DFT results

[PET-OMat-S+D3(BJ) (machine-learned potential)] chalcopyrite CuInSe2 (space group I-42d), -0.5% biaxial strain in the (001) plane: volume = 24.3 Å³ per atom [measured: unstrained CuInSe2 (I-42d): volume 24.26 Å³/atom (diffraction)]
[WC] C15 ZrV2 (space group Fd-3m): volume = 16.0 Å³ per atom [measured: volume 17.09 Å³/atom (diffraction)]
[PBE] wurtzite-derived magnesium germanium nitride: mean electron mass = 0.24 electron masses
[vdW-DF-cx] FeB (space group Pnma): net moment = 0.56 μB per atom [measured: saturation moment per atom 0.55 μB (beta-FeB type, 4 K, magnetometry)]
[PBE] Ru2Nb3N5 (space group R-3m): density of states within about 0.2 eV of the Fermi level = 0.338 states/eV per atom
[TPSS] PbBi (space group P-6m2): density of states within about 0.2 eV of the Fermi level = 0.581 states/eV per atom, mean Fermi velocity = 11.02 10⁵ m/s
[LDA] TaNbCN (space group P3m1): volume = 10.9 Å³ per atom
[PBE] MnFe3Ni4 (space group I4/mmm): density of states within about 0.2 eV of the Fermi level = 0.924 states/eV per atom, spin polarisation near the Fermi level = -30.41 %, largest spin moment on one atom = 3.008 μB